First-principles data

## AlNbN₂Br₂ (Pm, No. 6)
HSE06 results
theoretical minimum vertical band gap: 2.992 eV

## GaAl2P3 (P3m1), (11-20) surface, 7.7 Å film
HSE06 results
theoretical minimum vertical band gap: 2.255 eV

## lanthanum yttrium oxide (P3m1, No. 156), (11-20) surface plane, slab thickness = 3.8 Å
PW91 results
theoretical minimum vertical band gap: 3.602 eV

## ordered Sn₀.₅Ge₀.₅O₂ (P2/c, No. 13), (001) surface plane, slab thickness = 10.1 Å
HSE06 results
theoretical minimum vertical band gap: 2.231 eV

## Ga3PAsSb (Imm2)
HSE06 results
theoretical minimum vertical band gap: 1.131 eV

## manganese disulfide (P-1, No. 2), freestanding sheet, 2 ML
GGA-PBE results
remark: doubtful
theoretical minimum vertical band gap: 0.513 eV

## wurtzite-derived magnesium germanium nitride, (010) surface plane, slab thickness = 13.3 Å
PBE0@PBE results
theoretical minimum vertical band gap: 4.229 eV
observed: MgGeN2 (Pna21): band gap = 4.28 eV (film, optical transmittance)

## dicesium trisulfide (Cmc2₁, No. 36)
PBE0@PBE results
theoretical minimum vertical band gap: 3.195 eV

## high-temperature barium germanate, (001) surface plane, slab thickness = 6.4 Å
PBE0@PBE results
remark: doubtful: the k-mesh, or the interpolation on it, may be too coarse
theoretical minimum vertical band gap: 5.916 eV

## indium aluminum arsenide (InAl₂As₃) (Imm2, No. 44), (010) surface plane, slab thickness = 18.7 Å
HSEsol results
theoretical minimum vertical band gap: 1.806 eV

## wurtzite aluminum arsenide, (11-20) surface plane, slab thickness = 8.1 Å
HSE06 results
theoretical minimum vertical band gap: 2.416 eV
observed: bulk AlAs (F-43m): smallest direct gap = 3.1 eV (0 K, at zone centre)

## ordered Sn₀.₂₅Si₀.₇₅C (R3m, No. 160)
HSEsol results
theoretical minimum vertical band gap: 2.894 eV

## Bi2Te2Se (R3m), sheet, 1 layer
HSE06@PBE results
theoretical minimum vertical band gap: 1.894 eV
observed: bulk Bi2Te2Se (kawazulite, rhombohedral tetradymite-type, R-3m): band gap = 0.3 eV (single crystal, 295 K, infrared reflectance with Kramers-Kronig analysis)

## ordered Mo₀.₇₅W₀.₂₅SSe (R3m, No. 160)
vdW-DF results
theoretical minimum vertical band gap: 1.425 eV

## potassium yttrium tetrafluoride (R-3m, No. 166)
HSE06@PBE results
theoretical minimum vertical band gap: 9.449 eV

## GeSiO4 (P-421m), (100) surface, 6.5 Å film
r²SCAN results
theoretical minimum vertical band gap: 3.516 eV

## TiSiC₂ (P3m1, No. 156), (11-20) surface plane, slab thickness = 6.5 Å
RPBE results
theoretical minimum vertical band gap: 0.869 eV

## BiInI2Br4 (P1), sheet, 3 layers
PBE0@PBE results
theoretical minimum vertical band gap: 3.742 eV

## ordered Hf₀.₅Ti₀.₅CoSb (R3m, No. 160), (11-20) surface plane, slab thickness = 8.4 Å
HSE06 results
theoretical minimum vertical band gap: 0.759 eV

## zinc selenate (P2/c, No. 13)
HSE06@PBE results
theoretical minimum vertical band gap: 2.233 eV

## strontium calcium germanide (SrCaGe) (Pnma, No. 62), (100) surface plane, slab thickness = 8.2 Å
r²SCAN results
theoretical minimum vertical band gap: 0.215 eV

## 3R-tungsten disulfide, freestanding sheet, 1 monolayer
LDA results
theoretical minimum vertical band gap: 1.901 eV
observed: bulk WS2 (3R, R3m): smallest direct gap = 2.06 eV (77 K, A exciton transition energy, exciton binding not added)

## germanium nitride, slab model of the (0001) surface, t ≈ 8 Å, outermost N atoms replaced with Sb
LDA results
theoretical minimum vertical band gap: 0.723 eV

## wurtzite aluminum antimonide, (10-10) surface plane, slab thickness = 11.3 Å
AM05 results
theoretical minimum vertical band gap: 1.120 eV
observed: bulk AlSb (cubic): smallest direct gap = 2.3 eV (4.2 K, at the Γ point)